[r2SCAN+rVV10] C7H14CdN2O11P2 in P-1: cadmium electric field gradient (V_zz) = -3.71 ×10²¹ V/m², Cd-site field-gradient asymmetry parameter = 0.57
[r2SCAN+rVV10] PuAgSe2 in P-421m: silver electric field gradient (V_zz) = 5.21 ×10²¹ V/m², Ag-site field-gradient asymmetry parameter = 0.01, selenium electric field gradient (V_zz) = 11.5 ×10²¹ V/m², Se-site field-gradient asymmetry parameter = 0.63
[r2SCAN+rVV10] Bi3Mg3Ca in R-3: calcium electric field gradient (V_zz) = 0.24 ×10²¹ V/m², Ca-site field-gradient asymmetry parameter = 0.00, size of the Ca NMR quadrupolar coupling C_Q = 0.237 MHz, highest pure quadrupole resonance frequency of calcium = 0.051 MHz, magnesium electric field gradient (V_zz) = -0.30 ×10²¹ V/m², Mg-site field-gradient asymmetry parameter = 0.54
[DFT-r2SCAN] α-MgSO4: magnesium electric field gradient (V_zz) = -1.56 ×10²¹ V/m², Mg-site field-gradient asymmetry parameter = 0.30, size of the Mg NMR quadrupolar coupling C_Q = 7.51 MHz, highest pure quadrupole resonance frequency of magnesium = 2.21 MHz, sulfur electric field gradient (V_zz) = 0.92 ×10²¹ V/m², S-site field-gradient asymmetry parameter = 0.80 [experiment: field gradient asymmetry = 0.91 (for S, by solid-state NMR)]
[DFT-r2SCAN] AcBa2KF8 in I-4m2: potassium electric field gradient (V_zz) = -0.42 ×10²¹ V/m², K-site field-gradient asymmetry parameter = 0.00, size of the K NMR quadrupolar coupling C_Q = 0.610 MHz, highest pure quadrupole resonance frequency of potassium = 0.305 MHz, actinium electric field gradient (V_zz) = 2.45 ×10²¹ V/m², Ac-site field-gradient asymmetry parameter = 0.00
[DFT-r2SCAN] PrRh2B2C in I4/mmm: carbon electric field gradient (V_zz) = -2.76 ×10²¹ V/m², C-site field-gradient asymmetry parameter = 0.00
[DFT-r2SCAN] FrOH·H2O in Amm2: francium electric field gradient (V_zz) = -3.38 ×10²¹ V/m², Fr-site field-gradient asymmetry parameter = 0.83
[DFT-r2SCAN] SnZr3O4F6 in Fm-3m: zirconium electric field gradient (V_zz) = 5.04 ×10²¹ V/m², Zr-site field-gradient asymmetry parameter = 0.00, size of the Zr NMR quadrupolar coupling C_Q = 21.5 MHz, highest pure quadrupole resonance frequency of zirconium = 6.44 MHz, tin electric field gradient (V_zz) = 0.00 ×10²¹ V/m², oxygen electric field gradient (V_zz) = 1.71 ×10²¹ V/m²
[DFT-r2SCAN] Ga2ZnBaGe in Imm2: barium electric field gradient (V_zz) = 4.95 ×10²¹ V/m², Ba-site field-gradient asymmetry parameter = 0.17, size of the Ba NMR quadrupolar coupling C_Q = 28.2 MHz, highest pure quadrupole resonance frequency of barium = 14.2 MHz, zinc electric field gradient (V_zz) = -2.74 ×10²¹ V/m², Zn-site field-gradient asymmetry parameter = 0.55
[DFT-r2SCAN] Ba2CaZn3Ge4 in P-4m2: barium electric field gradient (V_zz) = 5.82 ×10²¹ V/m², Ba-site field-gradient asymmetry parameter = 0.66, size of the Ba NMR quadrupolar coupling C_Q = 33.2 MHz, highest pure quadrupole resonance frequency of barium = 17.8 MHz, calcium electric field gradient (V_zz) = -1.25 ×10²¹ V/m², Ca-site field-gradient asymmetry parameter = 0.00
[DFT-r2SCAN] Rh6Y2BC in Fm-3m: yttrium electric field gradient (V_zz) = 0.00 ×10²¹ V/m², rhodium electric field gradient (V_zz) = -1.49 ×10²¹ V/m², Rh-site field-gradient asymmetry parameter = 0.00, boron electric field gradient (V_zz) = 0.00 ×10²¹ V/m², carbon electric field gradient (V_zz) = 0.00 ×10²¹ V/m²
[DFT-r2SCAN] ZnAuRhTa in P4mm: zinc electric field gradient (V_zz) = 0.80 ×10²¹ V/m², Zn-site field-gradient asymmetry parameter = 0.00, size of the Zn NMR quadrupolar coupling C_Q = 2.36 MHz, highest pure quadrupole resonance frequency of zinc = 0.708 MHz
[DFT-r2SCAN] Fr2ZnGe in Cmcm: germanium electric field gradient (V_zz) = -1.74 ×10²¹ V/m², Ge-site field-gradient asymmetry parameter = 0.30, size of the Ge NMR quadrupolar coupling C_Q = 8.23 MHz, highest pure quadrupole resonance frequency of germanium = 1.36 MHz
[DFT-r2SCAN] PtCoV6 in Pm-3: vanadium electric field gradient (V_zz) = 1.99 ×10²¹ V/m², V-site field-gradient asymmetry parameter = 0.29, size of the V NMR quadrupolar coupling C_Q = 2.50 MHz, highest pure quadrupole resonance frequency of vanadium = 0.530 MHz, cobalt electric field gradient (V_zz) = 0.00 ×10²¹ V/m², platinum electric field gradient (V_zz) = 0.00 ×10²¹ V/m²
[r2SCAN+U] Cr2S3O12 in R-3: sulfur electric field gradient (V_zz) = 1.41 ×10²¹ V/m², S-site field-gradient asymmetry parameter = 0.39, size of the S NMR quadrupolar coupling C_Q = 2.36 MHz, highest pure quadrupole resonance frequency of sulfur = 1.21 MHz
[r2SCAN+U] TiCuF6 in P-1: copper electric field gradient (V_zz) = -28.5 ×10²¹ V/m², Cu-site field-gradient asymmetry parameter = 0.10, size of the Cu NMR quadrupolar coupling C_Q = 151 MHz, highest pure quadrupole resonance frequency of copper = 75.8 MHz, titanium electric field gradient (V_zz) = -4.63 ×10²¹ V/m², Ti-site field-gradient asymmetry parameter = 0.10